Within PBE, CdAl2Te4 (space group Fd-3m) (remark: doubtful) is found to have an average high-frequency dielectric constant of 11.77 and a direction-averaged n(0) of 3.431.
Within BLYP, Ba2ZrMnO6 (space group P4/mmm) (remark: not the ground state) is found to have a net magnetic moment μ of 0.30 μB per atom.
Within PBEsol, a two-dimensional (2D) nanosheet of zirconium molybdate (εyy = +3.2%, other strain components zero, y in-plane and ⊥ shortest lattice vector) (remark: doubtful) is found to have a hole effective mass (harmonic mean over directions) of 6.032 m₀.
ZrSnSi2O8 (space group Immm) was studied in SevenNet-0 (machine-learned potential), where its lowest optical phonon frequency at Γ (imaginary shown as negative) equals 63.83 cm⁻¹.
Within PBE, Hf5Al2C3 (space group R-3m) is found to have a N(E) within ~0.2 eV of EF of 0.243 states/eV per atom.
Al3P2As (space group P3m1) was studied in TPSS, where its average volume per atom equals 21.5 Å³/atom.
ZrSiC2 (space group P63mc) was studied in r2SCAN, where its hole effective mass (harmonic mean over directions) equals 0.719 m₀, its arithmetic mean of the Voigt and Reuss shear moduli equals 26.93 GPa, its Hill-averaged Young's modulus equals 76.60 GPa, its elastic tensor component C11 equals 222.2 GPa and its elastic tensor component C12 equals 153.1 GPa.
HoCrP2 (space group P4/nmm) was studied in PBE, where its ΔHf equals -0.91 eV per atom.
BST50 (space group P4/mmm) was studied in PBE (remark: doubtful), where its hole effective mass (harmonic mean over directions) equals 1.176 m₀.
Within PBEsol, HfGe5N8 (space group I-4) is found to have an average volume per atom of 11.9 Å³/atom.
trigonal Se (space group P3221) was studied in PBE+D3(BJ), where its lowest optical phonon frequency at Γ (imaginary shown as negative) equals 125.2 cm⁻¹.
Within PBEsol, a two-dimensional (2D) nanosheet of copper(II) fluoride is found to have an average nearest-neighbor distance of 1.906 Å, a thickness t measured between outermost atomic centres of 1.884 Å, a unit-cell parameter a of 3.395 Å, a unit cell dimension b of 5.206 Å and a ⟨d⟩ from the Cu site to its 4 NNs of 1.910 Å.
InGaAlAs3 (space group Fdd2) was studied in PW91 (remark: doubtful: it includes the strain energy of another functional's geometry), where its ΔHf equals -0.35 eV per atom.
MgFeO3 (space group R-3) (ε = +2% along [0001], all other strain components zero) was studied in LDA, where its N(E) within ~0.2 eV of EF equals 0.565 states/eV per atom, its degree of spin polarisation around EF equals -100 % and its maximum local spin moment equals 1.663 Bohr magnetons.
TlAlPAs (space group R3m) was studied in LDA, where its crystallographic density Dx equals 5.794 g cm⁻³, its average nearest-neighbor distance equals 2.466 Å, its unit-cell parameter a equals 4.078 Å, its unit-cell parameter c equals 20.13 Å and its ⟨d⟩ from the Tl site to its 4 NNs equals 2.582 Å.
As measured, unstrained Ni2B (I4/mcm) has a volume of 8.82 Å³/atom (diffraction). Within LDA, dinickel boride (space group I4/mcm) (under biaxial strain of +2% in the (110) plane) is found to have an average volume per atom of 8.4 Å³/atom.
Co3PO4F3 (space group R3) was studied in r2SCAN, where its maximum local spin moment equals 2.700 Bohr magnetons.
Au3Ag2 (space group P4/mmm) was studied in PET-OMat-S (machine-learned potential) (remark: without LO-TO splitting), where its maximum zone-center phonon frequency (no LO-TO splitting) equals 139 cm⁻¹.
Within PET-OMat-S+D3(BJ) (machine-learned potential), TaNb2VO10 (space group Amm2) is found to have a lowest optical phonon frequency at Γ (imaginary shown as negative) of -63.44 cm⁻¹.
Within PBEsol, ordered K0.4Na0.6Br (space group I4/mmm) (at the lattice parameters of K2Na3Cl5) is found to have a lowest optical phonon frequency at Γ (imaginary shown as negative) of 23.35 cm⁻¹, an average high-frequency dielectric constant of 2.994, a direction-averaged n(0) of 1.730 and a Δn (ne − no) of -0.007.
ordered Ga0.5Al1.5O3 (space group Cm) (under uniaxial strain of -0.8% in the [001] direction) was studied in SevenNet-l3i5 (machine-learned potential), where its ΔE vs. the undeformed cell equals 0.543 meV/atom and its longitudinal stress in uniaxial tension (+) or compression (−) equals -2.175 GPa.
Within rev-vdW-DF2, ordered W0.5Mo0.5Se2 (space group P-6m2) is found to have a lowest optical phonon frequency at Γ (imaginary shown as negative) of 19.55 cm⁻¹.
Within HSEsol, cubic perovskite cesium magnesium fluoride is found to have a theoretical lowest direct band-gap energy E_dir of 8.953 eV.
Within PET-OMat-S (machine-learned potential), InAlPSb (space group R3m) is found to have an elastic tensor component C44 of 25.26 GPa, a polycrystalline Poisson's ratio ν (Hill average) of 0.267, a HV (empirical estimate) of 4.392 GPa, a polycrystalline longitudinal sound velocity of 4.593 km/s, an isotropic aggregate VS of 2.591 km/s and a Debye temperature from elastic constants of 281.8 K.
As measured, CdO (Fm-3m) has a volume of 12.94 Å³/atom (diffraction). rock-salt cadmium oxide was studied in vdW-DF-C09, where its average volume per atom equals 12.8 Å³/atom.
Within PBE, MoSeTe (space group P-6m2) (remark: doubtful: it includes the strain energy of another functional's geometry) is found to have a ΔHf of -0.45 eV per atom.
In the lab, Mo (Im-3m) shows a volume of 15.57 Å³/atom (diffraction). Within r2SCAN, fcc molybdenum is found to have an average volume per atom of 15.9 Å³/atom.
MgMo4Al (space group C2/m) (under biaxial strain of +2.4% in the (001) plane) was studied in PBEsol, where its N(E) within ~0.2 eV of EF equals 0.760 states/eV per atom, its ΔE vs. the undeformed cell equals 12.72 meV/atom and its average in-plane stress (tensile positive) equals 5.445 GPa.
When unstrained TiO2 (Pbca) is measured, the volume is 10.72 Å³/atom (diffraction). Within rigid-ion Morse (force field), brookite titanium dioxide (space group Pbca) (under biaxial strain of +2.4% in the (001) plane) is found to have an average volume per atom of 11.1 Å³/atom.
Within PBEsol, GaFe3O6 (space group R3) is found to have an average volume per atom of 9.7 Å³/atom.
ordered NiGe0.25Si0.75 (space group Pm) (external pressure of 4 GPa) was studied in PBE, where its unit-cell parameter a equals 5.217 Å, its unit cell dimension b equals 3.346 Å, its unit-cell parameter c equals 5.638 Å, its crystallographic density Dx equals 6.608 g cm⁻³, its average nearest-neighbor distance equals 2.290 Å and its d_min(Si–first shell) equals 2.269 Å.
In the lab, RbYS2 (R-3m) shows an optical gap of 4.04 eV (at room temperature, from photoluminescence excitation spectra, on an Eu-doped single crystal). RbYS2 (space group R-3m) was studied in HSE06@PBE, where its theoretical band gap Eg equals 3.31 eV.